First-principles data

In6P5As (Pm)
functional: GGA-PBEsol
average volume per atom: 25.8 Å^3/atom

GaScO3 (R-3c)
functional: r2SCAN meta-GGA
average volume per atom: 11.6 Å^3/atom

KLaZr2O6 (Pmm2)
functional: GGA-PBE
length of lattice vector a: 4.136 Å
cell parameter along the b axis: 8.369 Å
c lattice constant: 4.190 Å
mass density: 5.225 g/cm³
average nearest-neighbor distance: 2.193 Å

ordered ZnSe0.5Te0.5 (P3m1)
functional: rSCAN
CBM effective mass: 0.14 m0

MgSiO3 (R3c)
functional: GGA-PBEsol
min. optical phonon freq. at Γ (imag. as negative): 268.4 1/cm
direction-averaged optical dielectric constant: 3.352
long-wavelength index of refraction (isotropic average): 1.831
refractive index difference n_e − n_o: 0.008
measured: MgSiO3 (Pbca): electronic permittivity 2.66 (along c, 60 K, polarised infrared reflectance); MgSiO3 (clinoenstatite): refractive index 1.66 (at 589 nm, single value); MgSiO3 (enstatite, Pbca): size of the birefringence 0.009 (single crystal, at 589 nm, natural mineral, gamma minus alpha)

A15 V3Si (Pm-3n), on the lattice of V3Ge
functional: PET-OMAD-S (machine-learned potential)
min. optical phonon freq. at Γ (imag. as negative): 176.6 1/cm

SnC3O8 (C2/m)
functional: GGA-PBEsol
CBM effective mass: 0.41 m0

TaRuNiAl (P4mm)
functional: PET-OMat-S (machine-learned potential)
remark: without LO-TO splitting
top zone-centre optical mode: 325 1/cm

In2GaAl3N6 (P3m1), at 2.5 GPa
functional: PBEsol+D3(BJ)
calculated E_g^dir: 1.109 eV

CoNiSi2 (Pmm2)
functional: GGA-PBE
length of lattice vector a: 2.907 Å
cell parameter along the b axis: 3.320 Å
c lattice constant: 4.747 Å
mass density: 6.299 g/cm³
average nearest-neighbor distance: 2.356 Å

ordered Si0.5Ge0.5 (P-6m2), -2% uniaxial strain along [11-20]
functional: PET-OMat-S (machine-learned potential)
remark: without LO-TO splitting
top zone-centre optical mode: 449 1/cm
measured: Si0.5Ge0.5 (diamond-type random alloy, Fd-3m): highest zone-centre phonon 490 cm⁻¹ (film, 300 K, Raman scattering)

BaAl2ZrO6 (P4/mmm)
functional: HSE06@PBE
calculated E_gap: 3.56 eV

ordered Si0.5Sn0.5 (Pmma)
functional: GFN1-xTB (tight binding)
average volume per atom: 26.9 Å^3/atom

CuPt-ordered InSb0.5As0.5
functional: GGA-PBE
remark: doubtful
electronic density of states near the Fermi level (within about 0.2 eV): 0.030 states/eV per atom

KAuS (Cmcm), -0.8% uniaxial strain along [001]
functional: AM05
CBM effective mass: 0.50 m0

CoNbSe4 (P-6m2)
functional: GGA-PBE
calculated E_gap: 0.00 eV

Tl2YAuCl6 (Fm-3m)
functional: PBE0@PBE
calculated E_g^dir: 4.538 eV

ordered NiGe0.5Si0.5 (Pmn21), +3% uniaxial strain along [100], other dimensions held
functional: GGA-PBE
average nearest-neighbor distance: 2.336 Å
shortest Si–neighbor distance in the first coordination shell: 2.292 Å
longest Si bond length in the first coordination shell: 2.454 Å

CaSn2O5 (Cmcm)
functional: GGA-PBE
remark: doubtful: it includes the strain energy of another functional's geometry
formation energy per atom: -1.79 eV per atom

FeSe2 (P63/mmc)
functional: revTPSS
net spin moment: 0.63 μ_B/atom

B2 CoGa, +1.6% uniaxial strain along [111]
functional: GGA-PBEsol
electronic density of states near the Fermi level (within about 0.2 eV): 0.621 states/eV per atom
mean Fermi speed: 2.564 10⁵ m/s
E(ε) − E(0): 2.878 meV atom⁻¹
uniaxial stress (tension positive): 4.392 GPa

Ga3P2As (Cc)
functional: HSE06@PBE
calculated E_g^dir: 2.184 eV

ordered Ge0.75Si0.25 (P-4m2)
functional: DFT-LDA
calculated E_gap: 0.39 eV

NiZnTi2O6 (R3), -3% uniaxial strain along [1-100]
functional: PBE+U
maximum site-projected spin moment: 1.782 μB

Na4CuPdF8 (P-1), -0.8% biaxial strain in the (100) plane
functional: MACE-MPA-0 (machine-learned potential)
average volume per atom: 13.6 Å^3/atom

PbSnTe2 (R-3m)
functional: HSE06 hybrid DFT
calculated E_g^dir: 0.765 eV

PbTiBr6, free-standing 2D crystal, +0.8% uniaxial strain along a shortest lattice vector
functional: DFT-LDA
ionization energy: 6.78 eV

BaPbTiSnO6 (F-43m), +1.2% uniaxial strain along [001]
functional: DFT-LDA
E(ε) − E(0): 1.314 meV atom⁻¹
uniaxial stress (tension positive): 2.945 GPa

SnGe2Te3 (Cm), -3% biaxial strain in the (100) plane, other dimensions held
functional: GGA-PBE
average nearest-neighbor distance: 2.865 Å
shortest Te–neighbor distance in the first coordination shell: 2.816 Å
longest Te bond length in the first coordination shell: 3.462 Å

Ge3C (P3m1), +1.6% biaxial strain in the (0001) plane
functional: GGA-PBE
remark: doubtful
mean Fermi speed: 4.119 10⁵ m/s

Ce2O2Te (I4/mmm)
functional: GGA-PBE
length of lattice vector a: 4.046 Å
c lattice constant: 12.88 Å
mass density: 6.929 g/cm³
average nearest-neighbor distance: 2.583 Å
measured: a = 4.079, c = 12.892 Å (powder X-ray diffraction)

Li2Cr3SO8 (R-3m)
functional: GGA-PBEsol
maximum site-projected spin moment: 2.656 μB